DFT results

YCu (Pm-3m) was studied in vdW-DF3-opt2, where its V/N equals 20.5 Å³ per atom. Within r²SCAN+D3, beta-FeB (No. 62) is found to have a V/N of 8.0 Å³ per atom. Experimentally, FeB (Pnma) has a volume of 8.23 Å³/atom (300 K, diffraction).